Computed values

Q: What does r2SCAN give for K$_{2}$IBr in #123?
A: The bulk modulus is 14 GPa.

Task: estimate the PET-OMat-S (machine-learned potential) result for FeCo$_{2}$Au$_{4}$ in #166.
Answer: bulk modulus 142 GPa

Experimentally, HfN (Fm-3m) has a bulk modulus of 260 GPa.
Task: estimate the r2SCAN result for rock-salt HfN in Fm-3m.
Answer: bulk modulus 292 GPa

Task: estimate the LDA result for Pb$_{3}$Ge$_{2}$Si in #156.
Answer: bulk modulus 49 GPa

When HfO2 (PbCl2 type, Pnma) is measured, the bulk modulus is 340 GPa.
Task: estimate the LDA result for rutile HfO2 in P42/mnm.
Answer: bulk modulus 245 GPa

In experiments on Pt (Fm-3m), the bulk modulus is 278 GPa.
Q: What does r2SCAN give for platinum in #225?
A: The bulk modulus is 273 GPa.

Task: estimate the MACE-MPA-0 (machine-learned potential) result for Hf$_{3}$Si$_{3}$N$_{8}$ in #166.
Answer: bulk modulus 250 GPa

Task: estimate the GFN1-xTB (tight binding) result for SnSi$_{7}$ in #215 (cell parameters taken from Si$_{7}$Ge).
Answer: bulk modulus 100 GPa